With rVV10, we obtain for CH2ClI in Pna21 (+0.5% biaxial strain in the (001) plane) an atomic volume of 19.3 A^3/atom. Measurements on unstrained CH2ClI (Pna21) find a volume of 20.71 Å³/atom (180 K, diffraction).
Calculations on Nb4P5 in I4/m, tetragonal (under biaxial strain of -0.5% in the (001) plane) with DFT-r2SCAN yield a DOS near E_F (about ±0.2 eV) of 0.525 states/eV per atom.